[PBE] TiReS₄ (P-6m2): density of states N(E) averaged over approximately EF ± 0.2 eV = 0.712 states/eV per atom
[PBEsol] HfZrSe4, sheet, +1% biaxial strain in its plane: electron affinity = 5.14 eV
[GFN1-xTB (tight binding)] In₂PAs (P-4m2), +0.8% isotropic strain within the (110) plane: lowest zone-center optical phonon frequency (negative if imaginary) = 34.80 cm-1
[r2SCAN] CaGa₂As₂ (R-3m): mean atomic volume = 23.1 Å³/atom
[r2SCAN] ZrTaAlC (P-3m1): density of states N(E) averaged over approximately EF ± 0.2 eV = 0.314 states/eV per atom
[PBEsol] Ca₄SeTe₃ (P-4m2): lowest zone-center optical phonon frequency (negative if imaginary) = 24.07 cm-1, average ε∞ = 5.487, long-wavelength index of refraction (isotropic average) = 2.342, birefringence Δn (ne − no) = -0.045
[PBEsol] ZnN2H4S (P21): theoretical smallest valence-to-conduction band gap at the same k-point = 3.067 eV
[PBE] AuCuV₂Te₄ (P-6m2): density of states N(E) averaged over approximately EF ± 0.2 eV = 0.924 states/eV per atom, spin polarization near the Fermi level = 91.80 %, maximum spin magnetic moment on a single atom = 2.033 μ_B
[r2SCAN+rVV10] Sn3C2Ge (P3m1): density of states N(E) averaged over approximately EF ± 0.4 eV = 0.148 states/eV per atom
[rSCAN] rock-salt SiC (Fm-3m) (remark: doubtful: it includes the strain energy of another functional's geometry): formation energy per atom = 0.47 eV per atom; vs expt.: SiC (cubic, beta, F-43m): formation enthalpy -65.3 kJ/mol (298.15 K)
[LDA] ilmenite CdSnO₃, +3% strain along [0001], no Poisson relaxation: average nearest-neighbour interatomic distance = 2.091 Å, shortest Sn–neighbor distance in the first coordination shell = 2.057 Å, longest Sn–neighbour distance in the first coordination sphere = 2.114 Å
[PBE+D3(BJ)] trigonal Te: mean atomic volume = 31.8 Å³/atom; vs expt.: volume 33.94 Å³/atom (diffraction)
[PBEsol] AlBN₂ (P3m1), (0001) plane strained biaxially by -3%, remaining dimensions unchanged (remark: without LO-TO splitting): top zone-centre optical mode = 1183 cm-1
[r2SCAN+D4] InAlN₂ (Cm), +1.5% uniaxial strain parallel to [100]: theoretical smallest valence-to-conduction band gap at the same k-point = 1.809 eV; vs expt.: Al0.5In0.5N (alloy, wurtzite, P63mc): optical gap 2.56 eV (film, sputtered on sapphire, degenerate n-type 10^20-10^21 cm-3, Burstein-Moss shifted)
[HSE06] K₂HF (P4/mmm), (110) plane strained biaxially by +3%, remaining dimensions unchanged: theoretical electronic band gap = 5.03 eV
[PBEsol] GaAlN₂ (Pm), -0.75% isotropic strain within the (100) plane: lattice constant a = 5.084 Å, b-axis length = 2.903 Å, length of lattice vector c = 7.115 Å, crystallographic density Dx = 5.916 g/cm^3, average nearest-neighbour interatomic distance = 2.042 Å, shortest Ga–neighbor distance in the first coordination shell = 2.068 Å
[HSE06] SnGeSe₂, isolated sheet, under an in-plane biaxial strain of +1%: theoretical electronic band gap = 1.40 eV
[PBE] SnGeRhVTe₆, isolated sheet, under an in-plane biaxial strain of +2.4%: average nearest-neighbour interatomic distance = 2.685 Å, thickness between the outermost atoms = 3.276 Å, shortest Te–neighbor distance in the first coordination shell = 2.665 Å, longest Te–neighbour distance in the first coordination sphere = 2.850 Å
[PET-OMAD-S (machine-learned potential)] BaSrHgSb2 (P3m1): lowest zone-center optical phonon frequency (negative if imaginary) = 55.99 cm-1
[WC] K₂GeAs₂ (Ibam): CBM effective mass = 1.05 m0
[PET-OMat-S (machine-learned potential)] TlCuTiN₂ (P-4m2): elastic modulus C11 = 156.2 GPa, elastic modulus C12 = 85.47 GPa, elastic modulus C13 = 28.59 GPa, elastic modulus C33 = 80.19 GPa, elastic modulus C44 = -4.22 GPa
[r2SCAN0] naquite (FeSi) (remark: doubtful: the step to a band edge, which was taken from another method's bands, may not hold here): theoretical electronic band gap = 2.48 eV; vs expt.: band gap 0.06 eV (ε, B20)
[PET-OMat-S (machine-learned potential)] Ni₂OSe (R-3m): elastic modulus C44 = 61.75 GPa
[optB88-vdW] B₂NAs (Cmm2): mean atomic volume = 14.2 Å³/atom
[PBEsol+D3(BJ)] GaAlP₂ (Cm), +2.4% uniaxial strain parallel to [010]: CBM effective mass = 0.33 m0
[LDA] Pd₂Ge (P6₃/mmc): density of states N(E) averaged over approximately EF ± 0.2 eV = 0.578 states/eV per atom
[PBE] Zn2SSe (R3m), at 3 GPa: enthalpy difference with respect to the P3m1 structure = -1.91 meV/atom
[MACE-MPA-0 (machine-learned potential)] Mg₃CdZn₂Se₆ (P3m1), +3.38% shear deformation between [1-100] and [0001]: E(ε) − E(0) = 1.414 meV/atom, shear stress σs = 0.501 GPa
[HSE06] VLiI₂F (P2/m): net magnetic moment μ = 0.00 Bohr magnetons per atom
[PBE] Fe₂BSb (P2₁), +0.75% isotropic strain within the (001) plane: lattice constant a = 4.108 Å, b-axis length = 5.062 Å, length of lattice vector c = 5.421 Å, crystallographic density Dx = 7.220 g/cm^3, average nearest-neighbour interatomic distance = 2.170 Å, shortest Fe–neighbor distance in the first coordination shell = 1.978 Å
[PBEsol] trigonal K₂GeF₆, -1.5% uniaxial strain parallel to [0001] (remark: without LO-TO splitting): top zone-centre optical mode = 584 cm-1; vs expt.: unstrained K2GeF6 (P-3m1): highest zone-centre phonon 630 cm⁻¹ (powder, Raman)
[PBEsol] 1T-SnS₂: theoretical smallest valence-to-conduction band gap at the same k-point = 1.580 eV; vs expt.: smallest direct gap 2.88 eV (CdI2 type (C6), direct transition, optical absorption)